## Cu2LiSi [Fm-3m]
r²SCAN results
lattice constant a: 5.702 Å
mass density: 5.809 g/cm^3
mean nearest-neighbour distance: 2.469 Å
shortest interatomic distance: 2.469 Å
experiment: a = 5.776 Å (diffraction)

## In3GaTeS3 [Pm]
r²SCAN results
lattice constant a: 4.898 Å
unit-cell parameter b: 4.003 Å
lattice parameter c: 10.68 Å

## Ca2Cu2Ga [C2/c]
r²SCAN results
lattice constant a: 9.387 Å
unit-cell parameter b: 5.602 Å
lattice parameter c: 7.957 Å
mass density: 4.498 g/cm^3
mean nearest-neighbour distance: 2.706 Å
conventional-cell β: 102.2 degrees

## SnGe12Si3 [P3m1], Al substituting for Si (site 2 of 3), 1 in 9
r²SCAN results
lattice constant a: 4.007 Å
lattice parameter c: 26.47 Å
average nearest-neighbor distance at the 4-coordinate dopant site: 2.477 Å
volumetric strain based on volume per atom: 0.339 %

## nickel diphosphide (NiP2) [Pnnm]
r²SCAN results
lattice constant a: 4.360 Å
unit-cell parameter b: 5.450 Å
lattice parameter c: 3.464 Å

## LaPd3S4 [Pm-3n], Te substituting for S, 1-in-16 replacement
r²SCAN results
lattice constant a: 6.816 Å
average nearest-neighbor distance at the 3-coordinate dopant site: 2.580 Å
volumetric strain based on volume per atom: 2.255 %

## pyrite-type ferrous fluoride, Cu substituting for Fe, 1-in-16 replacement
r²SCAN results
lattice constant a: 5.104 Å
average nearest-neighbor distance at the 6-coordinate dopant site: 2.186 Å
volumetric strain based on volume per atom: 0.693 %

## Co2CuY5 [Fmmm]
r²SCAN results
lattice constant a: 10.32 Å
unit-cell parameter b: 10.32 Å
lattice parameter c: 13.86 Å

## ZrNbCN [P3m1], O substituting for N, 11.1% O
r²SCAN results
lattice constant a: 3.135 Å
lattice parameter c: 5.487 Å
average nearest-neighbor distance at the 6-coordinate dopant site: 2.328 Å
volumetric strain based on volume per atom: 0.075 %

## Pd12InSb3 [P4/mmm], Cd substituting for Sb (site 1 of 2), 1 in 6
r²SCAN results
lattice constant a: 4.006 Å
lattice parameter c: 16.03 Å
average nearest-neighbor distance at the 12-coordinate dopant site: 2.838 Å
volumetric strain based on volume per atom: -0.552 %

## GaIr2Ta, (100) thin film, approximately 8 Å in thickness, {110}-oriented with respect to the parent tetragonal axes
PBEsol results
lattice constant a: 4.001 Å
unit-cell parameter b: 7.414 Å
mean nearest-neighbour distance: 2.672 Å
height difference Δz between the highest and lowest atoms: 6.509 Å

## Zr5Te4 [I4/m], Bi substituting for Zr (12-fold site), 1 in 15
r²SCAN results
lattice constant a: 11.00 Å
lattice parameter c: 3.778 Å
average nearest-neighbor distance at the 12-coordinate dopant site: 3.228 Å
volumetric strain based on volume per atom: -0.104 %